PBE run on rhombohedral Zr₂GeTe₂ [R3̄m] finished: average volume per atom = 26.7 Å^3/atom
r²SCAN+U run on Mg2NiO3 [P3112] finished: average volume per atom = 9.2 Å^3/atom
r2SCAN run on cubic LuAlF₆ (lutetium aluminum fluoride) [Fm3̄m] finished: average volume per atom = 15.2 Å^3/atom
r²SCAN+rVV10 run on PbCu2O2 [C2/c] finished: average volume per atom = 14.7 Å^3/atom; vs lab value: volume = 15.08 Å³/atom (diffraction)